{"compound": "NaLuO2", "space_group": "P63/mmc", "system": "at 2 GPa", "method": "r²SCAN", "change in volume [%]": -2.000}
{"compound": "AgBrCl", "space_group": "P2_1/m", "system": "under uniaxial strain of +2% in the [010] direction", "method": "r²SCAN+D3(BJ)", "lattice constant a [Å]": 6.653, "lattice constant b [Å]": 3.726, "lattice constant c [Å]": 6.904, "density [g/cm³]": 4.794, "mean distance to the nearest neighbour [Å]": 2.524, "shortest distance from Cl to its first shell of neighbours [Å]": 2.489}
{"compound": "YSc2Pd3", "space_group": "P4/mmm", "method": "PBEsol", "lowest optical phonon at the zone centre (negative if imaginary) [cm⁻¹]": 66.44, "resistivity from phonons at 300 K (in the basal plane) [μΩ cm]": 13.44, "resistivity from phonons at 300 K (along c) [μΩ cm]": 16.70, "electron-phonon coupling constant λ": 0.385, "electrons' mean free path at 300 K [nm]": 6.480}
{"compound": "Nb2ZrTiN4", "space_group": "P3m1", "method": "HSEsol", "density of states within about 0.2 eV of the Fermi level [states/eV per atom]": 0.225}
{"compound": "MgZnO2", "space_group": "Pmc21", "experiment": "Mg0.5Zn0.5O (alloy): band gap = 4.5 eV (film, metastable solid solution)", "method": "PBEsol", "computed band gap [eV]": 2.03}
{"compound": "Ti2TaZrSi4", "space_group": "Pm", "method": "HSE06", "computed band gap [eV]": 0.00}
{"compound": "AsSeCl", "space_group": "P3m1", "method": "rev-vdW-DF2", "electron effective mass [m_e]": 0.28}
{"compound": "Al4In3P4As3", "space_group": "R3m", "system": "at 3 GPa", "method": "r²SCAN+D4", "volume [Å³/atom]": 22.6}
{"compound": "NbMo3S8", "space_group": "R3m", "method": "rVV10", "remark": "doubtful: the cell and its end members may not have kept one structure", "energy of mixing from MoS2 and NbS2 in the R3m structure [meV/atom]": -1.304}
{"compound": "NbBiO4", "space_group": "C2/c", "experiment": "NbBiO4 (phase not stated): band gap = 2.6 eV", "method": "HSE06", "computed band gap [eV]": 3.71}
{"compound": "ZrKF5", "space_group": "Immm", "method": "SG4", "lowest optical phonon at the zone centre (negative if imaginary) [cm⁻¹]": 36.73, "mean electronic relative permittivity": 1.898, "long-wavelength refractive index (mean over directions)": 1.378}
{"compound": "MgCu2Zn2O5", "space_group": "R3m", "system": "on the lattice of MgCd2Zn2O5", "method": "r²SCAN", "remark": "without LO-TO splitting", "highest zone-center phonon [cm-1]": 479}
{"compound": "TiZrHfS6", "space_group": "P3m1", "method": "PET-OMat-S+D3(BJ) (machine-learned potential)", "volume [Å³/atom]": 20.6}
{"compound": "V3CN2", "space_group": "Amm2", "method": "r²SCAN", "density [g/cm³]": 5.689, "mean distance to the nearest neighbour [Å]": 1.931, "lattice constant a [Å]": 2.688, "lattice constant b [Å]": 8.600, "lattice constant c [Å]": 4.871, "mean distance from the V site to its first shell of neighbours [Å]": 2.007}
{"compound": "NiPtGeSi", "space_group": "Pmn2_1", "method": "OFR2", "volume [Å³/atom]": 14.2}
{"compound": "InYO3", "space_group": "Pnma", "method": "HSE06", "formation energy [eV/atom]": -2.63}
{"compound": "CdAg2SiSeTe3", "space_group": "Cm", "system": "(100) in-plane biaxial strain of -3.6%", "method": "PET-OMat-S (machine-learned potential)", "energy relative to the unstrained cell [meV/atom]": 16.61, "mean in-plane stress, positive in tension [GPa]": -2.321}
{"compound": "TeSeO6", "space_group": "R-3", "system": "under uniaxial strain of -1.2% in the [0001] direction", "method": "PBEsol", "lowest optical phonon at the zone centre (negative if imaginary) [cm⁻¹]": 210.1}
{"compound": "CdCN2", "space_group": "R-3m", "system": "under uniaxial strain of +1.5% in the [1-100] direction", "experiment": "unstrained CdCN2 (R-3m): volume = 13.10 Å³/atom (diffraction)", "method": "r²SCAN", "volume [Å³/atom]": 13.4}
{"compound": "Al3Ni2Ru", "space_group": "P4/mmm", "method": "MS-PBEl", "formation energy [eV/atom]": -0.73}
{"compound": "Cd3HgSTe3", "space_group": "R3m", "method": "PET-OMAD-S+D3(BJ) (machine-learned potential)", "remark": "without LO-TO splitting", "highest zone-center phonon [cm-1]": 273}
{"compound": "SbVO4", "space_group": "C2", "method": "PBEsol", "mean electronic relative permittivity": 4.634, "long-wavelength refractive index (mean over directions)": 2.153}
{"compound": "Ba2AlTaO6", "space_group": "Fm-3m", "system": "on the lattice of Sr2AlTaO6", "method": "PBEsol", "static dielectric constant": 18.3}
{"compound": "Sn4CdZn3Ba4", "space_group": "Imm2", "method": "PBEsol", "density of states within about 0.4 eV of the Fermi level [states/eV per atom]": 0.395, "shear modulus (Hill average) [GPa]": 25.48, "Young's modulus (Hill average) [GPa]": 62.69, "highest zone-centre vibration of the computed cell [cm⁻¹]": 181.0, "Poisson's ratio (Hill average)": 0.231, "longitudinal speed of sound in a polycrystal [km/s]": 3.502}